Calculated properties

Compound  Symmetry  expt.  Functional  Volume per atom [Å^3/atom]
Bi2Sr5O2  P4/mmm  -  HSE06  28.9
CsCl-type PtSc  -  volume 17.45 Å³/atom (diffraction)  r²SCAN+rVV10  17.5
InBiTe  P-3m1  -  vdW-DF-cx  35.4
AlIn2Sb3  I-4m2  -  r²SCAN+rVV10  32.7